Computed values

Formula	Space group	System	lab value	Method	Remark	Result
wurtz-stannite CdAg2SiS4	-	+1.2% (010) biaxial strain	-	r2SCAN+D3(BJ)+SOC	-	volume per atom 22.0 Å^3/atom
Hg3ZnS2Te2	R3m	-	-	r²SCAN	-	frequency of the lowest Γ-point optical mode (negative values denote imaginary frequencies) 18.67 cm^-1
ScNiGe (scandium nickel germanide)	P6_3mc	fixed ScNiSn cell	-	HSE	-	computed energy gap 0.00 eV
WVMo2S8 (tungsten vanadium molybdenum sulfide)	P-6m2	fixed WHfMo2S8 cell	-	r2SCAN+D3(BJ)	-	mean NN distance 2.412 angstrom; ⟨dNN⟩ (V site, 6-fold coordination) 2.380 angstrom
LaWN3	P21/m	-	LaWN3 (R3c): band gap 1.2 eV (powder)	rev-vdW-DF2	-	computed energy gap 1.68 eV
Lu3Se2SF3	R32	-	-	r²SCAN	-	hole conductivity effective mass (directional harmonic mean) 0.529 m_0
tungsten trioxide (WO3)	P4/nmm	applied [001]–[110] shear of +4.5%	-	HSE	doubtful: two programs disagree under PBEsol	smallest first-neighbour distance of oxygen 1.725 angstrom
Ca2Rh3Ni	R-3m	-	-	HSE	-	volume per atom 16.9 Å^3/atom
Ba2CN2Br2	C2/m	-	-	SG4	-	total (electronic + ionic) dielectric constant 8.5
Cd2ZnTe3 (cadmium zinc telluride)	P3m1	+1% (0001) biaxial strain, out-of-plane dimension fixed	-	Stillinger-Weber (force field)	-	frequency of the lowest Γ-point optical mode (negative values denote imaginary frequencies) 42.64 cm^-1
lanthanum disilicide (LaSi2)	P6_3mc	-	-	GGA-PBEsol	-	volume per atom 22.5 Å^3/atom
GaAl3As2BiSb	Cm	-	-	PBEsol0	-	computed energy gap 1.38 eV
Cs2RbKCl4 (cesium rubidium potassium chloride)	P2/m	-	-	GGA-PBEsol	-	E_form -2.00 eV per atom
In3Al3NP5	P3m1	+0.5% uniaxial strain along [1-100]	-	GGA-PBEsol	-	strain energy per atom 0.128 meV atom⁻¹; uniaxial stress (+ tensile, − compressive) 0.447 GPa
Ca2HgF6 (calcium mercury fluoride)	Immm	-	-	GGA-PBEsol	-	mean clamped-ion dielectric constant 2.728; directionally averaged long-wavelength refractive index 1.652
Lu2FeZnO6 (lutetium iron zinc oxide)	R-3	-	-	HSE	-	largest atomic spin magnetic moment 1.913 μB
BaLa2Hg3 intermetallic	P4/mmm	-	-	HSE	-	volume per atom 32.0 Å^3/atom
In5PAs2Sb2	C2/m	applied [001]–[010] shear of +6.75%	-	r2SCAN+SOC	-	average DOS within approximately ±0.2 eV of the Fermi level 0.444 states/eV per atom
Ga5PBi3Sb	Imm2	-	-	GGA-PBEsol	-	bulk modulus 49 GPa
zinc indium selenide (ZnIn2Se4)	P-42m	-2% (001) biaxial strain	-	DFT-LDA	-	frequency of the lowest Γ-point optical mode (negative values denote imaginary frequencies) 49.05 cm^-1
Y2Pd4SnSi3 (yttrium palladium tin silicide)	Amm2	-	-	GGA-PBEsol	-	E_form -0.92 eV per atom
Co3PtN (cobalt platinum nitride)	Pm-3m	-2% (001) biaxial strain	-	r²SCAN	-	frequency of the lowest Γ-point optical mode (negative values denote imaginary frequencies) 116.1 cm^-1
CaYAsS	R3m	-	-	PBEsol on HSE06 bands + SOC	-	isotropically averaged electron mobility μe at 300 K 138.0 cm²/Vs; basal-plane electron mobility at 300 K 139.1 cm²/Vs; μn (∥ c, T = 300 K) 135.7 cm²/Vs; direction-averaged hole drift mobility at 300 K 88.25 cm²/Vs; hole mobility perpendicular to the c axis at 300 K 101.2 cm²/Vs; hole mobility μh along [001] at 300 K 62.34 cm²/Vs
BaAg2SnS4 (barium silver tin sulfide)	I222	uniaxially strained by -3.6% along [010], zero transverse strain	-	evGW@r2SCAN	-	computed smallest valence-to-conduction band gap at the same k-point 2.460 eV
W3Fe	R-3m	-	-	r²SCAN	-	cell parameter a 4.395 angstrom; lattice parameter c 10.72 angstrom; ρ 16.87 g cm⁻³; mean NN distance 2.675 angstrom
Ca3GaN (calcium gallium nitride)	Pm-3m	-	-	DFT-LDA	without LO-TO splitting	highest Γ-point phonon frequency 320 cm^-1
ZnAsS3	C2/m	+1% biaxial strain in the (001) plane	-	r2SCAN+D3(BJ)	-	computed energy gap 1.83 eV
ScMg2Sb (scandium magnesium antimonide)	P4/mmm	-	-	r²SCAN	-	resistivity–mean free path product in the basal plane 11.17 10⁻¹⁶ Ω m²; ρλ along the c-axis 13.49 10⁻¹⁶ Ω m²
LaY4 intermetallic	I4/m	-	-	r²SCAN	-	cell parameter a 8.124 angstrom; lattice parameter c 5.169 angstrom; ρ 4.814 g cm⁻³; mean NN distance 3.622 angstrom
Mg2SiTe3Se	Cm	-	-	HSEsol+SOC	-	computed energy gap 2.45 eV
Sc2MnFeAu8	I4/mmm	-	-	PET-OMat-S (machine-learned potential)	without LO-TO splitting	highest Γ-point phonon frequency 242 cm^-1
Mg3HgS4 (magnesium mercury sulfide)	P-43m	-	-	EV93	-	hole conductivity effective mass (directional harmonic mean) 0.658 m_0